Calculated properties

β-Ag2CdI4 (space group I-42m, tetragonal), +2.4% biaxial strain in the (100) plane
functional: r²SCAN
lattice constant c: 13.02 Å
density: 5.071 g/cm³
mean distance to the nearest neighbour: 2.833 Å
shortest distance from Ag to its first shell of neighbours: 2.850 Å
longest distance from Ag to its first shell of neighbours: 2.857 Å
strain normal to the (100) plane: -3.274 %

GaPO4 (space group I-4, tetragonal), +0.5% uniaxial strain along [110]
functional: HSE
lattice constant c: 7.436 Å
density: 2.941 g/cm³
mean distance to the nearest neighbour: 1.575 Å
shortest distance from Ga to its first shell of neighbours: 1.819 Å
longest distance from Ga to its first shell of neighbours: 1.819 Å
mean transverse strain: -0.074 %
experiment: unstrained GaPO4 (trigonal, P3121): density = 3.567 g/cm³

Ba2ZnO3 (space group Immm)
functional: HSE
remark: doubtful: two programs disagree under PBEsol
lattice constant c: 13.24 Å

MgFeNi2C (space group P4/mmm, tetragonal), -1.5% uniaxial strain along [100]
functional: GGA-PBEsol
lattice constant c: 3.713 Å
density: 6.626 g/cm³
mean distance to the nearest neighbour: 2.021 Å
shortest distance from Mg to its first shell of neighbours: 2.630 Å
longest distance from Mg to its first shell of neighbours: 2.660 Å
mean transverse strain: 0.308 %

Ba2BeN2 (space group I4/mmm, tetragonal), +0.75% uniaxial strain along [100]
functional: r²SCAN
lattice constant c: 12.12 Å
density: 5.040 g/cm³
mean distance to the nearest neighbour: 2.003 Å
shortest distance from N to its first shell of neighbours: 1.544 Å
longest distance from N to its first shell of neighbours: 1.544 Å
mean transverse strain: -0.158 %

B2NP (space group I-42d, tetragonal), +1% uniaxial strain along [100]
functional: r²SCAN
lattice constant c: 8.107 Å
density: 3.195 g/cm³
mean distance to the nearest neighbour: 1.717 Å
shortest distance from B to its first shell of neighbours: 1.644 Å
longest distance from B to its first shell of neighbours: 1.650 Å
mean transverse strain: -0.178 %

ordered Zn0.5Hg0.5S (space group Pmn2_1, orthorhombic)
functional: r²SCAN
remark: doubtful
lattice constant c: 6.651 Å

ordered Cd0.5Mg0.5S0.5Te0.5 (space group Pmm2, orthorhombic), -1.5% biaxial strain in the (100) plane
functional: r²SCAN
lattice constant c: 5.972 Å
density: 4.333 g/cm³
mean distance to the nearest neighbour: 2.572 Å
shortest distance from S to its first shell of neighbours: 2.471 Å
longest distance from S to its first shell of neighbours: 2.594 Å

CdSnGe2O6 (space group R3, rhombohedral)
functional: r²SCAN+rVV10
remark: doubtful: two programs disagree under rVV10
lattice constant c: 18.17 Å
mean distance from the Cd site to its 3 nearest neighbours: 2.146 Å

Ga2AlPSb2 (space group P3m1, trigonal), +2% biaxial strain in the (10-10) plane
functional: r²SCAN
lattice constant c: 10.51 Å
density: 4.541 g/cm³
mean distance to the nearest neighbour: 2.524 Å
shortest distance from Ga to its first shell of neighbours: 2.387 Å
longest distance from Ga to its first shell of neighbours: 2.699 Å
strain normal to the (10-10) plane: -1.159 %

Pb3Sn2SeTe4 (space group R-3m), +1.6% biaxial strain in the (11-20) plane
functional: HSE
lattice constant c: 56.20 Å
density: 7.240 g/cm³
mean distance to the nearest neighbour: 3.170 Å
shortest distance from Se to its first shell of neighbours: 3.111 Å
longest distance from Se to its first shell of neighbours: 3.182 Å
strain normal to the (11-20) plane: -1.019 %

FeF4 (space group Cmmm), +0.75% uniaxial strain along [100]
functional: r²SCAN+rVV10
remark: not the ground state
lattice constant c: 3.002 Å
density: 3.632 g/cm³
mean distance to the nearest neighbour: 1.795 Å
shortest distance from F to its first shell of neighbours: 1.703 Å
longest distance from F to its first shell of neighbours: 1.933 Å

BeCu2SnTe4 (space group I-4), -1.6% uniaxial strain along [100]
functional: r²SCAN
lattice constant c: 12.01 Å
density: 5.897 g/cm³
mean distance to the nearest neighbour: 2.534 Å
shortest distance from Sn to its first shell of neighbours: 2.792 Å
longest distance from Sn to its first shell of neighbours: 2.792 Å
mean transverse strain: 0.570 %

ordered AlAs0.25Sb0.75 (space group P-4m2, tetragonal), +2% uniaxial strain along [100]
functional: r²SCAN
lattice constant c: 11.98 Å
density: 4.056 g/cm³
mean distance to the nearest neighbour: 2.612 Å
shortest distance from Sb to its first shell of neighbours: 2.656 Å
longest distance from Sb to its first shell of neighbours: 2.675 Å
mean transverse strain: -0.500 %

beta-MgAgSb (space group P4/nmm, tetragonal), +2.25% biaxial strain in the (100) plane
functional: r²SCAN
lattice constant c: 7.042 Å
density: 6.169 g/cm³
mean distance to the nearest neighbour: 2.924 Å
shortest distance from Ag to its first shell of neighbours: 2.928 Å
strain normal to the (100) plane: -1.775 %

Hg4ZnSe2Te3 (space group R3m), -3% biaxial strain in the (11-20) plane
functional: r²SCAN
lattice constant c: 53.36 Å
density: 7.601 g/cm³
mean distance to the nearest neighbour: 2.674 Å
shortest distance from Hg to its first shell of neighbours: 2.631 Å
longest distance from Hg to its first shell of neighbours: 2.787 Å
strain normal to the (11-20) plane: 3.210 %

TiSnTaSe6 (space group P3m1, trigonal), -2% biaxial strain in the (10-10) plane
functional: r²SCAN+D3(BJ)
lattice constant c: 18.13 Å
density: 6.693 g/cm³
mean distance to the nearest neighbour: 2.600 Å
shortest distance from Ta to its first shell of neighbours: 2.605 Å
longest distance from Ta to its first shell of neighbours: 2.621 Å
strain normal to the (10-10) plane: 0.754 %

CaCo2O6 (space group P-31m, trigonal), +2.25% uniaxial strain along [11-20]
functional: r²SCAN
lattice constant c: 4.996 Å
density: 4.161 g/cm³
mean transverse strain: -0.774 %

AuGaS2 (space group R-3m, rhombohedral)
functional: r²SCAN
remark: doubtful: two programs disagree under PBEsol
lattice constant c: 21.49 Å

GeNH6F (space group R3m, rhombohedral)
functional: r²SCAN+D3(BJ)
remark: doubtful
lattice constant c: 14.95 Å

Y6WO12 (space group R-3), +1.5% biaxial strain in the (11-20) plane
functional: r²SCAN
lattice constant c: 9.464 Å
density: 5.788 g/cm³
mean distance to the nearest neighbour: 2.099 Å
shortest distance from O to its first shell of neighbours: 1.929 Å
longest distance from O to its first shell of neighbours: 2.313 Å
strain normal to the (11-20) plane: -1.290 %
experiment: unstrained Y6WO12 (Fm-3m): density = 6000 kg/m³; unstrained Y6WO12 (R-3): a = 9.751, c = 9.309 Å (diffraction)

BiSbF6 (space group Amm2, orthorhombic)
functional: r²SCAN
remark: doubtful: two programs disagree under PBEsol
lattice constant c: 8.086 Å

Nb2C (space group P-3m1, trigonal), +0.8% biaxial strain in the (10-10) plane
functional: r²SCAN
lattice constant c: 5.021 Å
density: 7.678 g/cm³
mean distance to the nearest neighbour: 2.193 Å
shortest distance from Nb to its first shell of neighbours: 2.193 Å
longest distance from Nb to its first shell of neighbours: 2.207 Å
strain normal to the (10-10) plane: -0.580 %
experiment: unstrained Nb2C (Mo2C type, P-3m1): density = 7.85 g/cm³ (x-ray); unstrained Nb2C (Mo2C type, pseudohexagonal, P-3m1): a = 3.128, c = 4.974 Å

GaAl2As3 (space group P3m1, trigonal), -2% biaxial strain in the (10-10) plane
functional: r²SCAN
lattice constant c: 9.627 Å
density: 4.343 g/cm³
mean distance to the nearest neighbour: 2.425 Å
shortest distance from As to its first shell of neighbours: 2.422 Å
longest distance from As to its first shell of neighbours: 2.454 Å
strain normal to the (10-10) plane: 1.262 %